{"formula": "Rb₂AgVS₄", "sg": "Fddd", "case": "r2SCAN+rVV10 optimized structure", "xc": "r2SCAN0", "calculated smallest valence-to-conduction band separation at the same k-point [eV]": 3.38}
{"formula": "vacancy-ordered double perovskite Rb2TeBr6", "sg": "Fm-3m", "case": "on the r2SCAN+rVV10 structure", "xc": "B3LYP", "calculated smallest valence-to-conduction band separation at the same k-point [eV]": 3.15}
{"formula": "Tl2O", "sg": "R-3m", "xc": "DFT-HSE06", "calculated smallest valence-to-conduction band separation at the same k-point [eV]": 1.38}
{"formula": "cubic perovskite CsCaCl3", "sg": "Pm-3m", "case": "on the r2SCAN+rVV10 structure", "xc": "DD-RSH-CAM with spin-orbit coupling", "calculated smallest valence-to-conduction band separation at the same k-point [eV]": 9.11}
{"formula": "Na₃MoO₄Cl", "sg": "P4/nmm", "xc": "revPBE+D3", "remark": "D3 may have made this false", "calculated smallest valence-to-conduction band separation at the same k-point [eV]": 4.36}
{"formula": "CaZn₂P₂", "sg": "P3̄m1", "case": "geometry: r2SCAN", "xc": "G0W0@r2SCAN", "calculated smallest valence-to-conduction band separation at the same k-point [eV]": 2.08}
{"formula": "lead tetraborate", "sg": "Pmn2₁", "xc": "r2SCAN+D4", "calculated smallest valence-to-conduction band separation at the same k-point [eV]": 5.51}
{"formula": "pyrochlore Y2Ti2O7", "sg": "Fd-3m", "case": "on the r2SCAN structure", "xc": "HSE06 with spin-orbit coupling", "calculated smallest valence-to-conduction band separation at the same k-point [eV]": 4.50}
{"formula": "tantalum nickel sulfide", "sg": "Cmcm", "experiment": "band gap = 0.3 eV (single crystal, 15 K, electronic Raman scattering)", "xc": "r2SCANh", "calculated smallest valence-to-conduction band separation at the same k-point [eV]": 0.57}
{"formula": "boron carbide", "sg": "Cm", "experiment": "B4C (R-3m): band gap = 2.09 eV (boron carbide, exact stoichiometry not stated; later revised value)", "xc": "revPBE+D3", "calculated smallest valence-to-conduction band separation at the same k-point [eV]": 3.14}
{"formula": "K4Ge(P2S6)2", "sg": "C2/c", "case": "on the r2SCAN+rVV10 structure", "xc": "HISS", "calculated smallest valence-to-conduction band separation at the same k-point [eV]": 3.68}
{"formula": "RbBiGeS₄", "sg": "P2₁/c", "case": "r2SCAN+rVV10 optimized structure", "xc": "CAM-B3LYP", "calculated smallest valence-to-conduction band separation at the same k-point [eV]": 5.32}
{"formula": "OsSb2", "sg": "Pnnm", "case": "on the r2SCAN structure", "xc": "G0W0@PBE", "calculated smallest valence-to-conduction band separation at the same k-point [eV]": 1.01}
{"formula": "rock-salt RbCl", "sg": "Fm-3m", "experiment": "band gap = 8.3 eV", "xc": "DFT-PBEsol", "calculated smallest valence-to-conduction band separation at the same k-point [eV]": 4.90}
{"formula": "Cs₂CdSn₃Se₈", "sg": "P2₁2₁2₁", "experiment": "band gap = 2.16 eV (orthorhombic)", "xc": "r2SCAN+rVV10, corrected for spin-orbit coupling", "calculated smallest valence-to-conduction band separation at the same k-point [eV]": 1.45}
{"formula": "cubic zirconia", "experiment": "ZrO2 (monoclinic, P21/c): smallest direct gap = 5.3 eV (electron energy loss spectroscopy)", "xc": "HSEsol", "calculated smallest valence-to-conduction band separation at the same k-point [eV]": 5.41}